ZnGeN2 [R3m] by PBE (remark: without LO-TO splitting) => maximum zone-center phonon frequency (no LO-TO splitting) 741 cm⁻¹ [measured: ZnGeN2 (Pna21): highest zone-centre phonon = 785.9 cm⁻¹ (single crystal, polarized micro-Raman)]
hcp Li [P6_3/mmc, no. 194] by r²SCAN => volume per atom 20.7 A^3/atom [measured: volume = 21.34 Å³/atom (78 K, diffraction)]
VTc2MnO8 [Cmcm, no. 63] by r²SCAN => calculated lowest unoccupied minus highest occupied band energy on the Brillouin-zone sampling grid (can exceed the band gap, 0 if smaller than 0.1 eV) 0.00 eV
GeSi4C5 [R3m, no. 160] by PET-MAD-S 1.6 (machine-learned potential) => Hill shear modulus 171.3 GPa, VRH-averaged elastic modulus E 400.8 GPa, elastic constant C11 467.3 GPa, elastic constant C12 93.21 GPa, elastic constant C13 49.99 GPa, elastic constant C33 501.3 GPa